Task: estimate the PBE+D3(BJ) result for Rb2CaH2Cl2 (P4/mmm) (on the lattice of K2CaH2Cl2) (remark: without LO-TO splitting).
Answer: highest Γ-point phonon frequency 1200 1/cm

Q: What does PBEsol give for rock-salt ZrC (remark: without LO-TO splitting)?
A: The highest Γ-point phonon frequency is 440 1/cm.
Experimentally, it has a zone-centre TO phonon of 13 THz (zone-centre optical mode, TO and LO not distinguished).

Q: What does r²SCAN give for LiLaZrTiO<sub>6</sub> (P2/m) (remark: without LO-TO splitting)?
A: The highest Γ-point phonon frequency is 797 1/cm.

Task: estimate the SevenNet-0 (machine-learned potential) result for K<sub>2</sub>TiWO<sub>6</sub> (P4/mmm) (remark: without LO-TO splitting).
Answer: highest Γ-point phonon frequency 786 1/cm

Q: What does PET-MAD-S 1.6 (machine-learned potential) give for PdIn (Pm-3m) (-1.5% uniaxial strain along [001], other dimensions held) (remark: without LO-TO splitting)?
A: The highest Γ-point phonon frequency is 140 1/cm.

Task: estimate the PET-OMat-S (machine-learned potential) result for CaHgSn<sub>2</sub> (P4/mmm) (remark: without LO-TO splitting).
Answer: highest Γ-point phonon frequency 175 1/cm

Task: estimate the PBEsol result for BaSrTi<sub>2</sub>O<sub>6</sub> (P4/mmm) (remark: without LO-TO splitting).
Answer: highest Γ-point phonon frequency 746 1/cm

Q: What does r²SCAN give for orthorhombic ZnSb (Pbca) (remark: without LO-TO splitting)?
A: The highest Γ-point phonon frequency is 196 1/cm.
Experimentally, it has a highest zone-centre phonon of 195 cm⁻¹ (orthorhombic, single crystal, infrared reflectivity).

Q: What does GFN1-xTB (tight binding) give for GeSi2 (Imma) (at 3 GPa) (remark: without LO-TO splitting)?
A: The highest Γ-point phonon frequency is 469 1/cm.

Task: estimate the vdW-DF-C09 result for BiSn (Fm-3m) (remark: without LO-TO splitting).
Answer: highest Γ-point phonon frequency 77 1/cm

Q: What does rigid-ion Morse (force field) give for ordered Ge<sub>0.25</sub>Si<sub>0.75</sub>O<sub>2</sub> (Pmmm) (sheared by +1.5% between the [001] and [100] axes) (remark: without LO-TO splitting)?
A: The highest Γ-point phonon frequency is 1023 1/cm.

Task: estimate the PBEsol result for ordered Na<sub>0.5</sub>Li<sub>2.5</sub>P (P3m1) (-2% (0001) biaxial strain) (remark: without LO-TO splitting).
Answer: highest Γ-point phonon frequency 489 1/cm